Calculated properties

When cubic Ti6IrSb (Pm-3, No. 200) is calculated with r²SCAN, the cell volume per atom is 16.5 Å^3/atom.
We ran r²SCAN+rVV10 on Na3AlH6 (P21/c) and found that its cell volume per atom is 11.0 Å^3/atom. As measured, it has a volume of 11.48 Å³/atom (diffraction).
When orthorhombic Ag2CrO4 is calculated with HSE, the calculated E_g^dir is 2.49 eV.
When triclinic Hg3SnF6 (P-1, No. 2) is calculated with r²SCAN+rVV10 with independent particles and HSE06's gap, at long wavelengths, the IPA birefringence Δn(0) in the static limit is 0.758 and the long-wavelength refractive index (IPA) is 2.13.
When cubic CaPd2Ga (Fm-3m, No. 225) is calculated with GGA-PBEsol, the cell volume per atom is 16.9 Å^3/atom.
When Hg3Br2 (C2/m) is calculated with HSE, the calculated band-gap energy is 1.95 eV.
We ran r²SCAN on monoclinic LaB2C4 (Pm, No. 6) and found that its density is 4.33 g/cm3, its formation energy with respect to competing phases is 65 meV atom⁻¹, its cohesive energy per atom is 6.98 eV/atom and its electronic DOS g(E_F) is 0.12 per eV per atom.
We ran r²SCAN+rVV10 on hexagonal Nd3AgSiSe7 (P6_3, No. 173) and found that its frequency of the softest optical mode at the Brillouin-zone center is 35 cm-1, its highest Γ-point phonon frequency including LO–TO splitting is 452 cm-1 and its mean infrared-active phonon frequency is 111 cm-1.
We ran r²SCAN on trigonal K3Nb3O6(BO3)2 (P31m, No. 157) and found that its cell volume per atom is 13.3 Å^3/atom. In experiments on it, the volume is 13.16 Å³/atom (diffraction).
We ran GGA-PBE on monoclinic Rb2Th2O5 (C2/m, No. 12) and found that its electronic part of the relative permittivity (ε_el) is 3.39, its frequency of the softest optical mode at the Brillouin-zone center is 37 cm-1, its highest Γ-point phonon frequency including LO–TO splitting is 627 cm-1 and its total width of the hyperbolic bands is 241 cm-1.
When scheelite-type KTcO4 is calculated with r²SCAN, the heat of formation is -1.85 eV/atom. Experimentally, it has a formation enthalpy of -1022 kJ/mol (assessed cycle from measured solution and combustion enthalpies).
We ran r²SCAN+rVV10 on GeAs2Te4 (R-3m) (remark: without LO-TO splitting) and found that its highest-frequency Γ mode without LO–TO splitting is 197 cm-1.